ordered BiSbS₁.₅Te₀.₇₅Se₀.₇₅ in Pm, #6; PBE+D3 (remark: doubtful: it includes the strain energy of another functional's geometry); energy of formation -0.26 eV per atom
(0001) Fe₂MnNi₉ surface in P3̄m1, #164, 6.1 Å slab; PBEsol; surface energy 2.46 J/m²
ordered W₀.₅Mo₀.₅SeTe in P6̄m2, #187, neutral tellurium on the tungsten site (Te(W)), calculated in a cell of 24 atoms; PBE0@PBE (remark: doubtful); computed widest gap near the Fermi level 0.789 eV
Te₂W in R3m, #160, two-dimensional structure, 1L; PBE (remark: doubtful: it includes the strain energy of another functional's geometry); energy of formation -0.06 eV per atom
(112̄0) CuGeLa surface in P6₃/mmc, #194, 6.4 Å slab; PBEsol; mean distance to the nearest neighbour 2.616 Å; distance between the film's outermost nuclei 4.367 Å; shortest distance between two atoms 2.400 Å
(110) rocksalt AsLa surface, 19.7 Å slab; PW91; computed band gap 0.00 eV
C₂SiTa in P3m1, #156, neutral silicon on the tantalum site (Si(Ta)) (site 3 of 3), 36-atom cell, chemical potentials of the pure elements; MACE-MPA-0 (machine-learned potential); defect formation energy 0.48 eV
(112̄0) NiAs-type BiPt surface, 8.7 Å slab; PBE; work function 4.22 eV
1T-Se₂Sn in P3̄m1, #164; HSE06; computed band gap 0.99 eV [measured: band gap 1.0 eV]
ordered Sn₀.₄Si₀.₆ in C2/m, #12, indium on the tin site (In(Sn)) (next to 3 Si and 1 Sn), In doping level: 12.5%; r2SCAN; lattice constant a 21.46 Å; lattice constant b 4.129 Å; lattice constant c 5.935 Å; mean distance from the doped site to its 4 nearest neighbours 2.641 Å; change in volume per atom -0.103 %
ordered Cd₀.₅Mg₀.₂₅Zn₀.₂₅S₀.₇₅Te₀.₂₅ in Pm, #6, neutral cadmium-site vacancy (V(Cd)) (next to 3 S and 1 Te), 32-atom cell, chemical potentials of the pure elements; PET-OMat-S (machine-learned potential); defect formation energy 3.07 eV
(112̄0) ilmenite NaO₃Sb surface in R3̄, #148, 5.3 Å slab; PBEsol (remark: doubtful: the cells may differ in a second way, such as a distortion that only some of them made, so their differences needn't come from the stated change); ionization potential 6.77 eV
HfS₂, two-dimensional structure; PBE; lattice constant a 3.643 Å; mean distance to the nearest neighbour 2.552 Å; height between the outermost atoms 2.890 Å; mean distance from S to its 3 nearest neighbours 2.552 Å
(100) rutile O₂Ti surface, 9.2 Å slab; PBE; ionization potential 7.68 eV [measured: O2Ti (P42/mnm): ionisation energy 8 eV ((110) face)]
CNZr₂ in P3̄m1, #164, boron on the carbon site (B(C)) (site 2 of 2), on 1 of 9 sublattice sites; LDA (remark: doubtful: it includes the strain energy of another functional's geometry); substitution energy 1.09 eV
(001) AuCu₂Sn surface in Cmcm, #63, 8.8 Å slab; PBEsol; computed band gap 0.00 eV
O₂Si in P6₃22, #182, neutral silicon-site vacancy (V(Si)), calculated in a cell of 36 atoms; r2SCAN; net spin moment of the cell 4 μB; largest spin moment on one atom 0.847 μB
SrPbPI in R3m; r2SCAN+rVV10; computed smallest direct gap 1.837 eV
ordered In₀.₅Al₀.₅As in P3̄m1, #164, cadmium on the aluminum site (Cd(Al)), on 1 of 9 sublattice sites; PBEsol; density of states within about 0.4 eV of the Fermi level 0.405 states/eV per atom
(110) AlCo₂Cu₂ surface in Imm2, #44, 8.3 Å slab; LDA (remark: doubtful: it includes the strain energy of another functional's geometry); surface energy 2.22 J/m²
(001) C₂Pa surface in I4/mmm, #139, 12.2 Å slab; PBEsol; work function 4.66 eV
(100) BaClH surface in P4/nmm, #129, 8.7 Å slab; PBE; computed band gap 3.60 eV
(110) ordered Hf₀.₅Ti₀.₅N surface in P4/mmm, #123, 6.5 Å slab; PBE; density of states within about 0.2 eV of the Fermi level 0.421 states/eV per atom
cubic SZn; r2SCAN; computed band gap 2.51 eV [measured: band gap 3.67 eV (zinc-blende, 298 K, direct, optical absorption)]